Simulation summary

WRuIr2O8 (Cmm2) was studied in DFT (PBEsol), where its D(E) averaged from about 0.4 eV below to about 0.4 eV above EF equals 0.499 states/eV per atom.
Within DFT (PBEsol), Pb_In (site 1 of 2) in YScInN3 (C2, #5) (1 of 6 replaced) is found to have an energy of substitution of 2.11 eV.
Within N12, the (0001) surface of Ta3S4 (P63/m) (8.3 Å film) (remark: doubtful: it includes the strain energy of another functional's geometry) is found to have a specific surface energy of 1.07 J/m2.
Zr_Te^{0} (next to 2 Ti and 1 Zr) in a sheet of Zr2TiTe6 (supercell of 27 atoms) was studied in r2SCAN+SOC (remark: doubtful), where its E_vac − EF equals 4.79 eV.
Mg2IrSi2(100) (P4/mbm, #127) (6.2 Å thick film) was studied in HSE06 hybrid DFT (remark: doubtful: it includes the strain energy of another functional's geometry), where its specific surface energy equals 1.61 J/m2.
Re_Cu in stannite-type Cu2ZnSnSe4 (1 of 8 replaced) was studied in HSE06 hybrid DFT (remark: doubtful: the moment doesn't fit the electron count, so bands are partly filled on this k-mesh), where its theoretical widest DOS gap near the Fermi level EF equals 0.247 eV, its theoretical HOMO-LUMO gap equals 0.000 eV, its net spin magnetic moment per cell equals 1.25 Bohr magnetons and its highest spin moment of any atom equals 0.490 Bohr magnetons. In experiments on undoped Cu2ZnSnSe4 (I-4), the band gap is 1.0 eV.
Within r2SCAN meta-GGA, Si substituting for P (site 5 of 5) in Ga5AlP5As (P1) (1 in 10) is found to have a lattice parameter a of 3.860 Å, a unit-cell parameter b of 6.858 Å, a c lattice constant of 10.30 Å, an average distance from the dopant site to its 4 nearest neighbors of 2.372 Å and a ΔV_atom/V_atom of 0.745 %.
Ag_Mo in wolframite-type MgMoO4 (with 25% silver) was studied in r2SCAN meta-GGA, where its lattice parameter a equals 4.660 Å, its unit-cell parameter b equals 5.659 Å, its c lattice constant equals 4.985 Å, its average distance from the dopant site to its 4 nearest neighbors equals 1.982 Å and its ΔV_atom/V_atom equals 0.679 %.